* C54 TiSi2 [Fddd]: PET-OMat-S (machine-learned potential) volume 14.1 Å³ per atom [measured: volume 14.14 Å³/atom (diffraction)]
* trigonal Al₈P₂As₃Sb₃ [P3m1], uniaxial strain ε = +1.2% along [0001]: DFT (PBE) volume 25.4 Å³ per atom
* tetragonal Ba₂NbTiO₆ [P4/mmm], applied [100]–[001] shear of +6.75%: DFT (LDA) density of states within about 0.2 eV of the Fermi level 0.208 states/eV per atom, energy relative to the unstrained cell 20.39 meV/atom, shear stress 7.601 GPa
* YNbO4 [P2/c], -1% biaxial strain in the (010) plane: RPBE volume 12.7 Å³ per atom [measured: unstrained YNbO4 (C2/c): volume 12.22 Å³/atom (diffraction)]
* TiSnSe₄, free-standing 2D crystal, biaxial strain ε_∥ = -1%: LDA+SOC work function 5.87 eV
* trigonal In₂AlAs₃ [P3m1], uniaxial strain ε = -3.6% along [11-20]: optB86b-vdW computed band gap 0.00 eV
* orthorhombic CoPtCu₂ [Cmmm]: RPBE (remark: doubtful: it includes the strain energy of another functional's geometry) energy of formation 0.06 eV per atom
* hexagonal W₄MoN₅ [P-6m2]: DFT (LDA) density of states within about 0.2 eV of the Fermi level 0.540 states/eV per atom
* rhombohedral ZnSiN₂ (zinc silicon nitride) [R3m], biaxially strained by +0.8% in the (0001) plane: DFT (PBE) energy relative to the unstrained cell 1.403 meV/atom, mean in-plane stress, positive in tension 3.012 GPa
* orthorhombic HfVRe [Imma], uniaxial strain ε = -1% along [100]: DFT (PBEsol) lattice constant a 5.108 Å, lattice constant b 5.201 Å, lattice constant c 7.326 Å, density 14.18 g/cm³, mean distance to the nearest neighbour 2.716 Å, shortest distance from V to its first shell of neighbours 2.554 Å
* WTi3Si4 [Pm], at 2.5 GPa: DFT (PBE) lattice constant a 4.939 Å, lattice constant b 3.671 Å, lattice constant c 6.370 Å, density 6.323 g/cm³, mean distance to the nearest neighbour 2.464 Å, shortest distance from Ti to its first shell of neighbours 2.523 Å
* cubic Ag2O [Pn-3m]: MACE-MPA-0 (machine-learned potential) energy of formation -0.18 eV per atom [measured: formation enthalpy -0.1056 eV/atom (298 K)]
* cubic HfCo₂ [Fd-3m]: DFT (PBEsol) (remark: doubtful) net moment 0.33 μB per atom
* CdI₂ (cadmium iodide), free-standing 2D crystal, biaxial strain ε_∥ = +2.25%: DFT (PBE) energy relative to the unstrained cell 4.572 meV/atom, mean in-plane stress, positive in tension 0.657 N/m
* delta-hafnium nitride, uniaxial strain ε = -1% along [001]: RPBE volume 11.9 Å³ per atom [measured: unstrained HfN (Fm-3m): volume 11.53 Å³/atom (diffraction)]
* rhombohedral Cs₂O (caesium oxide) [R-3m]: DFT (LDA) (remark: doubtful: it relaxed to a cell whose proportions differ from the given one's by over 8%) volume 29.6 Å³ per atom [measured: volume 33.10 Å³/atom (diffraction)]